DFT results

At the GGA-PBEsol level, RbPbH<sub>2</sub> in No. 5 shows a volume per atom of 29 Å^3/atom.
According to vdW-DF2, SiBr<sub>4</sub> (silicon tetrabromide) in No. 121 (external pressure of 1 GPa) has a volume per atom of 32 Å^3/atom. Experimentally, SiBr4 (P21/c) at ambient pressure has a volume of 33.91 Å³/atom (147 K, diffraction).
At the HSE level, NiCo<sub>5</sub> in No. 10 shows a volume per atom of 12 Å^3/atom.
According to HSE, AgScO<sub>2</sub> in No. 194 has a volume per atom of 14 Å^3/atom.
According to r2SCAN-L, Pd5Pb in C2/m has a volume per atom of 17 Å^3/atom.
At the PET-MAD-S 1.6 (machine-learned potential) level, TiZr<sub>2</sub>Si<sub>2</sub> in No. 127 shows a volume per atom of 18 Å^3/atom.
At the PET-MAD-S 1.6 (machine-learned potential) level, Ca<sub>4</sub>Po<sub>3</sub>Te in No. 221 shows a volume per atom of 34 Å^3/atom.
At the r²SCAN level, K<sub>2</sub>TeSOF<sub>4</sub> in No. 8 shows a volume per atom of 20 Å^3/atom.
According to SCAN+rVV10, NbVW in No. 107 has a volume per atom of 15 Å^3/atom.
According to PET-OMat-S+D3(BJ) (machine-learned potential), AsCl2Br in P1 (at 8 GPa) has a volume per atom of 22 Å^3/atom.
At the LDA level, NaCdBi in No. 216 shows a volume per atom of 28 Å^3/atom.
According to GGA-PBEsol, Cd<sub>2</sub>GeTe<sub>4</sub> in No. 82 has a volume per atom of 32 Å^3/atom.
According to HSE, Zr<sub>2</sub>Sn in No. 139 has a volume per atom of 22 Å^3/atom.
According to PET-OMAD-S (machine-learned potential), HfMo in No. 227 has a volume per atom of 18 Å^3/atom.
According to HSE, Cs<sub>2</sub>RbKH<sub>4</sub> in No. 123 has a volume per atom of 29 Å^3/atom.
According to HSE, Y<sub>2</sub>IrNi<sub>3</sub> in No. 166 has a volume per atom of 16 Å^3/atom.